First-principles data

## Cs$_{2}$AgInBr$_{2}$Cl$_{4}$ (space group #139)
LDA results
calculated electronic band gap: 0.29 eV

## CdHgS$_{2}$ (space group #160)
HSE06@PBE results
calculated electronic band gap: 1.08 eV

## InGaN$_{2}$ (space group #26), (010)-oriented surface, 5.8 Å slab
HSE06@PBE results
calculated electronic band gap: 1.82 eV
measured: In0.5Ga0.5N (alloy, wurtzite, P63mc): band gap 1.75 eV (film, 295 K, optical absorption)

## Ru2PtNi2Al5 (space group P4/mmm), (110) surface, 4.3 Å film
PBEsol results
calculated electronic band gap: 0.00 eV

## Sc$_{2}$Ge$_{2}$Se$_{5}$ (space group #164), sheet, layer count 2
HSE06 results
calculated electronic band gap: 1.28 eV

## rhombohedral perovskite lanthanum aluminate, (11$\bar{2}$0)-oriented surface, 5.4 Å slab
r²SCAN+D4 results
calculated electronic band gap: 4.16 eV
measured: bulk LaAlO3 (perovskite, R-3c): band gap 5.6 eV

## In2SeS (space group Cm)
PBE+D3(BJ) results
calculated electronic band gap: 0.54 eV

## yttrium platinum antimonide (YPtSb) (space group #216), (110)-oriented surface, 9.2 Å slab
PBEsol results
calculated electronic band gap: 0.00 eV
measured: bulk YPtSb (F-43m): band gap 0.16 eV (high-temperature resistivity)

## lanthanum lutetium oxide (LaLuO$_{3}$) (space group #62), (100)-oriented surface, 6.0 Å slab
PBE results
calculated electronic band gap: 2.98 eV
measured: bulk LaLuO3 (perovskite, Pnma): optical gap 5.6 eV

## Mg$_{6}$As$_{2}$BiSb (space group #42)
PBEsol results
remark: doubtful: the gap is so narrow that the bands may be crossed or inverted
calculated electronic band gap: 0.06 eV

## MnZnS$_{2}$, (110) film, parent-cubic {100} orientation, with a thickness of about 7 Å
PBE results
calculated electronic band gap: 0.00 eV

## anatase-type zirconia (space group #141)
HSE06@PBE results
calculated electronic band gap: 5.89 eV
measured: ZrO2 (phase not stated): band gap 5.8 eV (gate oxide)

## HfNbSe4 (space group P2/m), sheet, 1 layer
optB86b-vdW results
calculated electronic band gap: 0.00 eV

## TeSe$_{5}$ (space group #5), (100)-oriented surface, 15.8 Å slab
PBEsol results
calculated electronic band gap: 0.35 eV

## SnPtS4 (space group C2/m), sheet, 2 layers
HSE06@PBE results
calculated electronic band gap: 1.84 eV

## Al$_{5}$BP$_{6}$ (space group #157)
vdW-DF2 results
calculated electronic band gap: 1.72 eV

## molybdenum phosphide (MoP), (11-20) film, thickness ~10 Å, Sb replacing the outermost P atoms
PBE results
calculated electronic band gap: 0.00 eV

## thorium silicate (ThSiO$_{4}$) (space group #141), (110)-oriented surface, 10.1 Å slab
HSE06 results
calculated electronic band gap: 5.81 eV

## PtS2 (space group P-3m1), sheet, 3 layers
HSE06 results
calculated electronic band gap: 1.06 eV
measured: PtS2 (1T layered, P-3m1): band gap 1.03 eV (few layers, film, 3.8 nm, 77 K, STS)

## MgCd$_{3}$O$_{4}$ (space group #38)
PBE+D3(BJ) results
calculated electronic band gap: 0.35 eV

## 1T-tin diselenide (space group #164), sheet, layer count 5
HSE06@PBE results
calculated electronic band gap: 1.11 eV
measured: bulk SnSe2 (P-3m1): band gap 1.02 eV

## rock-salt hafnium carbide, (001)-oriented surface, 20.7 Å slab
LDA results
calculated electronic band gap: 0.00 eV

## BVS4 (space group I-4), (100) surface, 5.0 Å film
HSE06 results
calculated electronic band gap: 1.63 eV

## RhCoAs (space group #62)
PBE results
calculated electronic band gap: 0.00 eV

## CoIrCl6 (space group C2), sheet, 2 layers
HSE06 results
calculated electronic band gap: 2.44 eV

## TiO2(B) (space group C2/m), (110) surface, 10.7 Å film
RPBE results
calculated electronic band gap: 2.78 eV
measured: TiO2 (TiO2 (B), C2/m): band gap 3.0 eV (n-type)

## HfZrTi$_{6}$O$_{16}$ (space group #47)
GFN1-xTB (tight binding) results
calculated electronic band gap: 1.57 eV

## Pb3Si2C3 (space group P3m1)
r2SCAN results
calculated electronic band gap: 0.00 eV

## PtSeS (space group #14)
PBEsol results
calculated electronic band gap: 0.93 eV

## InAl$_{4}$P$_{3}$As$_{2}$ (space group #160), (11$\bar{2}$0)-oriented surface, 8.0 Å slab
LAK results
calculated electronic band gap: 1.91 eV

## Mo$_{4}$GaS$_{8}$ (space group #216), (001)-oriented surface, 14.5 Å slab
PBEsol results
calculated electronic band gap: 0.00 eV

## Hf3Se5Te (space group R3), sheet, 2 layers
LDA results
calculated electronic band gap: 0.16 eV